Calculated properties

crystal & symmetry & case & observed & functional & volume [Å³/atom] \\
\hline
barium aluminum oxide (BaAl$_4$O$_7$) & C2/c & +1.2% uniaxial strain along [001] & - & MACE-MPA-0 (machine-learned potential) & 14 \\
PdCo2NiGe4 & Pm & - & - & MACE-MPA-0 (machine-learned potential) & 14 \\
CsLaCdTe3 & Cmcm & +1.5% uniaxial strain along [100] & unstrained CsLaCdTe3 (Cmcm): volume = 39.28 Å³/atom (293 K, diffraction) & DFT-HSE06 & 42 \\
C$_6$H$_7$NO$_3$ & P2$_1$/m & at 1.5 GPa & C6H7NO3 (P21/m) at ambient pressure: volume = 9.54 Å³/atom (200 K, diffraction) & PET-OMAD-S+D3(BJ) (machine-learned potential) & 8 \\